## hafnium zirconium nitride HfZrN2 in R-3m, #166
r2SCAN+rVV10 results
density: 10.51 g/cm³
energy above competing phases: 49 meV/atom
cohesive energy: 7.57 eV/atom
states at Fermi level: 0.31 per eV per atom

## titanium rhodium silicide TiRhSi in Pnma, #62, (102) facet
r2SCAN results
work function: 4.03 eV

## thallium scandium nitride TlSc3N2 in P6_3/mmc, #194
r2SCAN results
share of the equilibrium shape on {0001}: 13.5 %

## Rb3FeS3 in Cmce
r2SCAN results
volume: 30.8 Å³/atom

## Ag3AsSe4 in Pmn2_1, #31
HSE06 results
calculated least direct gap: 0.77 eV
calculated band gap with spin-orbit coupling: 0.72 eV
density: 5.63 g/cm³
energy above competing phases: 6 meV/atom

## rocksalt NbC, non-spin-polarized
r2SCAN+rVV10 results
calculated band gap: 0.00 eV
measured: NbC (Fm-3m): band gap = 0 eV (a metal, no gap)

## Rh-Ir-Sn compound Rh36IrSn23 in R3, #146
PBEsol results
volume: 17.5 Å³/atom

## Ca3SnV4P8O32 in Cm, #8
HSE06 results
remark: the magnetic order is undecided
largest atomic moment: 0.78 μB
magnetisation: 0.00 T
lead of parallel spins over the best other order: -3 meV per magnetic atom

## cesium silver zirconium telluride CsAgZrTe3 in P2_1/m, #11, (11-1) facet
r2SCAN+rVV10 results
surface energy: 0.40 J/m2

## Ca-La-Ga compound CaLaGa in P6_3/mmc, #194
r2SCAN+rVV10 results
elongation of the equilibrium shape: 1
flatness of the equilibrium shape: 1.08
share of the equilibrium shape on its main form of face: 20 %
mean surface energy of the equilibrium shape: 1.058 J/m²
formation energy of a 5 nm particle: -0.289 eV per atom
sphericity of the equilibrium shape: 0.98

## Zn2GeS4 in I-42m, #121, neutral Vac_S defect
r2SCAN results
change of the net moment by a vacancy: 0.00 μB

## Pd-Ag compound Pd3Ag in I4/mmm, #139
r2SCAN results
bulk modulus: 160 GPa

## ScGeSe in P4/nmm, #129
r2SCAN results
formation energy: -1.18 eV/atom

## calcium nickel germanide CaNi2Ge2 in I4/mmm, #139
r2SCAN results
spin polarisation of the current, negative for the minority spin: 0.00 %
lowest plasma frequency of any direction: 5.27 eV
highest plasma frequency of any direction: 5.27 eV
resistivity times mean free path: 9.9 10⁻¹⁶ Ω m²
resistivity times mean free path, along the best axis: 9.2 10⁻¹⁶ Ω m²
resistivity times mean free path, along the worst axis: 11.7 10⁻¹⁶ Ω m²

## Na2PdF5 in C2/c
r2SCAN+rVV10 results
volume: 13.7 Å³/atom

## BiIn17Al6O36 in P1
HSE06 results
calculated band gap: 2.37 eV

## nickel bismuth telluride Ni2BiTe in P-6m2, #187, (0001) facet, non-spin-polarized
RPBE results
surface energy: 0.20 J/m2

## MgBa2B6O12 in R-3, #148, (0001) facet
r2SCAN results
surface energy: 0.56 J/m2

## Ba2NdBiO6 in C2/m
HSE06 results
remark: 4f levels left out
calculated band gap: 3.49 eV

## SnCu2SeS2 in Cc, #9
HSE06 results
calculated least direct gap: 0.58 eV
calculated band gap with spin-orbit coupling: 0.58 eV

## MoSb2O10Te2 in C2/c, #15
r2SCAN+rVV10 results
bulk modulus: 36 GPa

## titanium manganese boride TiMn2B4 in Immm, #71
r2SCAN results
calculated band gap: 0.00 eV

## Y4C5 in P2/m, (10-1) surface
r2SCAN results
work function: 3.56 eV

## AlHf2C MAX phase in P6_3/mmc, #194, (0001) facet
RPBE results
adsorption energy of O by RPBE: -3.17 eV
adsorption energy of C by RPBE: 1.43 eV
adsorption energy of C less that of O by RPBE: 4.60 eV